Computed values

rhombohedral Ni₂Mo₃V₃ (R32) by DFT-HSE06 -> density of states within about 0.2 eV of the Fermi energy 0.437 states/eV per atom, spin polarisation near the Fermi level -1.96 %, maximum atom-resolved spin moment 1.069 μB
monoclinic InK₂RbCl₄ (P2/m), (001)-plane biaxial strain: +0.75% by DFT (LDA) -> cell volume per atom 29.9 Å³/atom
cubic ordered RuGe₀.₅Si₀.₅ (Fm-3m) by MS2 -> density of states within about 0.2 eV of the Fermi energy 0.176 states/eV per atom, average electron speed at the Fermi level 9.235 10⁵ m/s
cubic NbRhBa₂O₆ (Fm-3m) by DFT-HSE06 -> formation enthalpy -2.53 eV/atom
half-Heusler IrTiAs, under 2 GPa by DFT-r2SCAN -> cell volume per atom 16.9 Å³/atom
orthorhombic SnSSe (Pmn2₁) by rVV10 -> formation enthalpy -0.39 eV/atom
TiGe2O6 (P-31m) by DFT-r2SCAN -> electron effective mass 1.35 mₑ
cubic SnAu (Fm-3m) by PET-OMAD-S (machine-learned potential) -> cell volume per atom 22.7 Å³/atom; vs experiment: SnAu (P63/mmc): volume = 22.35 Å³/atom (diffraction)